We ran rev-vdW-DF2 on ReSe4Sn in P2/m and found that its calculated density is 7.395 g/cc, its average nearest-neighbor distance is 2.556 angstrom, its lattice parameter a is 5.574 angstrom, its lattice constant b is 3.631 angstrom, its c is 6.898 angstrom and its cell angle beta (conventional cell) is 92.87 °. In the lab, unstrained FeSi (cubic, P213) shows a density of 6.1 g/cm³ (298 K). We ran DFT (PBE) on B20 iron monosilicide (ε_[001] = +0.8%, uniaxial) and found that its calculated density is 6.311 g/cc, its average nearest-neighbor distance is 2.279 angstrom, its minimum distance from Fe to its nearest neighbors is 2.279 angstrom, its longest Fe bond length in the first coordination shell is 2.738 angstrom and its average transverse strain is -0.206 %. In the lab, GeO2 (amorphous, vitreous) shows a density of 3.637 g/cm³ (298 K). We ran DFT (PBEsol) on ideal beta-cristobalite germania and found that its calculated density is 2.778 g/cc, its average nearest-neighbor distance is 1.719 angstrom, its lattice parameter a is 7.939 angstrom and its mean distance d_avg of the 4 nearest atoms from the Ge site is 1.719 angstrom. When Ge2Hg3K2Te8 in C2 is calculated with DFT (PBE), the calculated density is 5.255 g/cc, the average nearest-neighbor distance is 2.777 angstrom, the lattice parameter a is 11.05 angstrom, the lattice constant b is 9.709 angstrom, the c is 10.87 angstrom and the cell angle beta (conventional cell) is 91.08 °. We ran DFT (PBEsol) on AsBr2NaSn2 in P-6m2 and found that its calculated density is 4.974 g/cc, its average nearest-neighbor distance is 2.933 angstrom, its lattice parameter a is 4.046 angstrom, its c is 11.66 angstrom and its mean distance d_avg of the 6 nearest atoms from the Na site is 2.972 angstrom. We ran DFT (PBEsol) on HfSeN2S in I-4m2 and found that its calculated density is 6.821 g/cc, its average nearest-neighbor distance is 2.103 angstrom and its lattice parameter a is 3.609 angstrom. We ran DFT (PBEsol) on C4ScTi3 in Cmmm and found that its calculated density is 4.716 g/cc, its average nearest-neighbor distance is 2.159 angstrom, its lattice parameter a is 6.186 angstrom, its lattice constant b is 8.734 angstrom, its c is 3.084 angstrom and its mean distance d_avg of the 6 nearest atoms from the C site is 2.184 angstrom. When Cs2F6Pb in Fm-3m is calculated with DFT (PBE), the calculated density is 4.564 g/cc, the average nearest-neighbor distance is 2.387 angstrom, the lattice parameter a is 9.489 angstrom and the mean distance d_avg of the 6 nearest atoms from the Pb site is 2.108 angstrom. When Li2Se6SnW in R3 is calculated with DFT (PBEsol), the calculated density is 5.447 g/cc, the average nearest-neighbor distance is 2.516 angstrom, the lattice parameter a is 6.544 angstrom, the c is 19.49 angstrom and the average first-shell bond length around the Se site is 2.589 angstrom. Measurements on Ag (P63/mmc) find a = 2.886, c = 10 Å (diffraction). Measurements on Ag (phase not stated) find a density of 10.5 g/cm³ (293 K, cubic). We ran DFT (PBEsol) on 4H-silver in P63/mmc (P63/mmc symmetry prior to optimization) and found that its calculated density is 10.75 g/cc, its average nearest-neighbor distance is 2.863 angstrom, its lattice parameter a is 2.872 angstrom, its c is 9.335 angstrom and its closest interatomic contact involving silver is 2.863 angstrom. When Cd2HgS2Se in P3m1 is calculated with DFT (PBE), the calculated density is 5.691 g/cc, the average nearest-neighbor distance is 2.593 angstrom, the lattice parameter a is 4.278 angstrom, the c is 10.47 angstrom and the mean distance d_avg of the 4 nearest atoms from the Hg site is 2.633 angstrom. We ran DFT (PBEsol) on Au3In3N2Sb2 in P4mm and found that its calculated density is 9.958 g/cc, its average nearest-neighbor distance is 2.381 angstrom, its lattice parameter a is 4.303 angstrom, its c is 10.87 angstrom and its average first-shell bond length around the Sb site is 3.367 angstrom. We ran DFT (r2SCAN) on ordered Ge0.125Si0.875 in Amm2 and found that its calculated density is 2.739 g/cc, its average nearest-neighbor distance is 2.359 angstrom, its lattice parameter a is 3.865 angstrom, its lattice constant b is 7.729 angstrom, its c is 10.93 angstrom and its mean distance d_avg of the 4 nearest atoms from the Ge site is 2.388 angstrom. We ran DFT (r2SCAN) on ordered Sn0.5Ge0.5 in P63/mmc and found that its calculated density is 6.557 g/cc, its average nearest-neighbor distance is 2.894 angstrom, its lattice parameter a is 4.057 angstrom, its c is 6.798 angstrom and its closest interatomic contact involving tin is 2.894 angstrom. When ordered Ta0.25Nb0.75C in Pm-3m is calculated with DFT (PBE), the calculated density is 9.367 g/cc, the average nearest-neighbor distance is 2.241 angstrom, the lattice parameter a is 4.481 angstrom and the mean distance d_avg of the 6 nearest atoms from the Nb site is 2.241 angstrom. Experimentally, SmRhIn5 (P4/mmm) has a = 4.614, c = 7.459 Å (single crystal, single-crystal X-ray diffraction). We ran DFT (PBEsol) on SmRhIn5 in P4/mmm and found that its calculated density is 8.629 g/cc, its average nearest-neighbor distance is 2.880 angstrom, its lattice parameter a is 4.618 angstrom, its c is 7.466 angstrom and its mean distance d_avg of the 12 nearest atoms from the Sm site is 3.240 angstrom.